Calculations on Ti3MoRu4 (Pmmm) with HSE yield a calculated band gap of 0.0 eV.

With r²SCAN, we obtain for hexagonal perovskite Ba₅Ta₄O₁₅ (+3% equibiaxial strain in (0001)) an εs of 124. In the lab, unstrained Ba5Ta4O15 (P-3m1) shows a static permittivity of 30.2 (powder, microwave dielectric resonator).

With r2SCAN+SOC, we obtain for BaAgGa (P4/nmm) an E_form of -0.3 eV per atom.

With r2SCAN+SOC, we obtain for trigonal TaTi₂SiC₄ (P3m1, #156) a mean density of states in a window of roughly ±0.2 eV centred on EF of 0.328 states/eV per atom.

Calculations on orthorhombic RbAu₂PTe₄ (I222, #23) with r²SCAN yield a volume per atom of 36 Å^3/atom.

With PET-MAD-S 1.6+D3(BJ) (machine-learned potential), we obtain for PSF3 (Pmn21) (at 0.5 GPa) a wavenumber of the lowest-lying optical phonon at the Brillouin zone centre (negative if imaginary) of 48.65 cm⁻¹.

Calculations on CuCNTe (R3m) with PET-OMat-S+D3(BJ) (machine-learned potential) (remark: without LO-TO splitting) yield a highest-frequency Γ mode without LO–TO splitting of 2168 cm⁻¹.

With HSE, we obtain for monoclinic Mn₂HgSeTe₂ (Cm, #8) (remark: not the ground state) an E_form of -0.6 eV per atom.

Calculations on TaV2C2 (R-3m) with GGA-PBEsol yield a volume per atom of 11 Å^3/atom.

With r²SCAN, we obtain for cubic TiCo₇ (Fm-3m, #225) (same cell size and shape as TiRh₇) (remark: doubtful) a wavenumber of the lowest-lying optical phonon at the Brillouin zone centre (negative if imaginary) of 105.2 cm⁻¹.

Calculations on cubic InCu₄Sn (F-43m, #216) (same cell size and shape as AgCu₄Sn) with r²SCAN yield a mean density of states in a window of roughly ±0.2 eV centred on EF of 0.232 states/eV per atom, a Drude ħω_p (rms average over x, y and z) of 6.541 eV and a directionally averaged resistivity–mean free path product of 12.52 10⁻¹⁶ Ω m².

With PET-OMat-S (machine-learned potential), we obtain for rhombohedral Ta₂W₄Ru (R-3m, #166) (remark: without LO-TO splitting) a highest-frequency Γ mode without LO–TO splitting of 189 cm⁻¹.